Calculated properties

Task: estimate the DFT-HSE06 result for the Mo-Cr-Mn compound Mo₂CrMn₃ (R3̄m).
Answer: average volume per atom 12.1 Å^3/atom

Task: estimate the r²SCAN+D3(BJ) result for monoclinic GaTe (C2/m) (ε_[010] = +3%, uniaxial).
Answer: average volume per atom 30.8 Å^3/atom
When unstrained GaTe (C2/m) is measured, the volume is 29.94 Å³/atom (diffraction).

Q: What does DFT-PBEsol give for the Hf-Zr-Cu compound HfZr₂Cu (P4/mmm) (+1.6% equibiaxial strain in (001))?
A: The average volume per atom is 19.5 Å^3/atom.

Task: estimate the r²SCAN+D3(BJ)-ATM result for the Nb-Pt compound NbPt₃ (Pm3̄m).
Answer: average volume per atom 15.6 Å^3/atom
Measurements on NbPt3 (P21/m) find a volume of 15.35 Å³/atom (diffraction).

Task: estimate the HSE06+D3(BJ) result for Br4 Te4 Ti1 Zr1 (C2).
Answer: average volume per atom 27.7 Å^3/atom

Task: estimate the DFT-r2SCAN result for PbSn3TeSe3 (Amm2).
Answer: average volume per atom 29.7 Å^3/atom

Task: estimate the DFT-PBEsol result for Ba2AlNbO6 (Fm-3m) (+2.4% uniaxial strain along [111]).
Answer: average volume per atom 12.7 Å^3/atom

Task: estimate the AM05 result for the Zr-V-W compound ZrVW (P4/nmm).
Answer: average volume per atom 16.6 Å^3/atom

Q: What does DFT-PBEsol give for Ti3VC2As2 (P3m1)?
A: The average volume per atom is 12.5 Å^3/atom.

Task: estimate the PET-MAD-S 1.6 (machine-learned potential) result for Ga5N4Sb (R3m).
Answer: average volume per atom 14.5 Å^3/atom

Task: estimate the DFT-r2SCAN result for tantalum niobium tungsten carbide (Ta₂NbW₃C₄) (Pm).
Answer: average volume per atom 12.1 Å^3/atom

Q: What does DFT-HSE06 give for francium bismuth fluoride (FrBiF₆) (R3̄)?
A: The average volume per atom is 21.6 Å^3/atom.

Q: What does DFT-PBEsol give for Br1 Hg1 Li1 S1 (P3m1) (remark: doubtful: two programs disagree under PBEsol)?
A: The average volume per atom is 25.4 Å^3/atom.

Task: estimate the DFT-PBEsol result for vanadium molybdenum phosphide (V₂MoP₃) (R32).
Answer: average volume per atom 13.4 Å^3/atom

Task: estimate the r²SCAN+D3(BJ) result for cadmium magnesium selenide (CdMg₂Se₃) (Immm).
Answer: average volume per atom 21.0 Å^3/atom

Q: What does DFT-r2SCAN give for indium gallium aluminum antimonide (InGa₃AlSb₅) (R3m) (+2% equibiaxial strain in (0001))?
A: The average volume per atom is 31.1 Å^3/atom.

Q: What does PET-OMat-S (machine-learned potential) give for scandium indium aluminum nitride (ScInAl₂N₄) (C2/m)?
A: The average volume per atom is 10.3 Å^3/atom.

Q: What does DFT-r2SCAN give for Mg1 S1 Sc2 Se1 Te2 (P1)?
A: The average volume per atom is 32.6 Å^3/atom.

Task: estimate the rVV10 result for S1 Se1 Zr1 (P6₃mc).
Answer: average volume per atom 24.9 Å^3/atom

Q: What does DFT (LDA) give for the Y-Al compound YAl₂ (P6/mmm) (+1% equibiaxial strain in (0001))?
A: The average volume per atom is 20.1 Å^3/atom.

Task: estimate the DFT-PBEsol result for C40 CrSi₂.
Answer: average volume per atom 11.6 Å^3/atom
Measurements on it find a volume of 12.02 Å³/atom (diffraction).

Task: estimate the DFT-PBEsol result for SrZn2GaSi (I4mm) (+0.8% uniaxial strain along [100]).
Answer: average volume per atom 19.0 Å^3/atom

Q: What does DFT-r2SCAN give for indium bismuth sulfide (InBiS₂) (R3̄m)?
A: The average volume per atom is 26.2 Å^3/atom.

Q: What does MS1 give for barium tin phosphide (Ba₄SnP) (P4/mmm)?
A: The average volume per atom is 43.3 Å^3/atom.

Task: estimate the DFT-r2SCAN result for matlockite-type BaFI.
Answer: average volume per atom 29.2 Å^3/atom
Experimentally, it has a volume of 28.74 Å³/atom (diffraction).

Q: What does MEAM (force field) give for L12 TiCo₃ (+0.75% equibiaxial strain in (001))?
A: The average volume per atom is 11.8 Å^3/atom.
As measured, unstrained TiCo3 (Pm-3m) has a volume of 11.80 Å³/atom (diffraction).

Task: estimate the r²SCAN+rVV10 result for Ca1 Fe1 O1 S1 (P2₁).
Answer: average volume per atom 17.3 Å^3/atom
When Ca1 Fe1 O1 S1 (P63mc) is measured, the volume is 17.29 Å³/atom (293 K, diffraction).

Task: estimate the DFT-r2SCAN result for Mg2 Se2 Si1 Te2 (Fmm2).
Answer: average volume per atom 30.7 Å^3/atom

Task: estimate the DFT-PBEsol result for the Sc-Ti-Mn compound ScTiMn₄ (F4̄3m).
Answer: average volume per atom 12.8 Å^3/atom

Task: estimate the DFT-r2SCAN result for Sn3GeSi6 (R3m).
Answer: average volume per atom 24.5 Å^3/atom

Q: What does DFT-PBEsol give for O1 Si1 Sr3 (Imma)?
A: The average volume per atom is 25.0 Å^3/atom.
In the lab, O1 Si1 Sr3 (Pnma) shows a volume of 25.54 Å³/atom (diffraction).

Q: What does PET-MAD-S 1.6 (machine-learned potential) give for SrCa3Ag6Ga2 (R3m)?
A: The average volume per atom is 22.2 Å^3/atom.